First-principles data

rhombohedral Zn2Sc3AlO8 in R-3m; PBEsol; me*: 0.38 mₑ
rhombohedral KO3Br in R3m, biaxially strained by -1% in the (0001) plane; PBE+D3; me*: 0.69 mₑ
monoclinic SnPtS2Se2 in P2/m; rev-vdW-DF2; bulk modulus: 40 GPa
IrSi in P213; rSCAN; atomic volume: 13.3 A^3/atom [experiment: IrSi (Pnma): volume 13.99 Å³/atom (diffraction)]